Calculated properties

CuInSe2 (space group P-4m2)
functional: GGA-PBEsol
mean atomic volume: 24 A^3/atom
measured: CuInSe2 (I-42d): volume 24.30 Å³/atom (293 K, diffraction)

CNSn2Zr4 (space group P-3m1), (11-20)-oriented surface, d_slab = 8.3 Å
functional: GGA-PBEsol
electron work function: 3.5 eV

BaTiO3 (space group Amm2), Zr substituting for Ti, 1 in 8
functional: r²SCAN
theoretical widest DOS gap near the Fermi level E_F: 2.733 eV
theoretical occupied-unoccupied gap: 2.733 eV
measured: undoped BaTiO3 (tetragonal, P4mm): band gap 3.3 eV

Ge4Ir4LaSr (space group P4/mmm), neutral iridium-on-germanium antisite defect (site 1 of 2), supercell of 30 atoms
functional: r²SCAN+SOC
DOS within ~0.4 eV of E_F: 0.375 states/eV per atom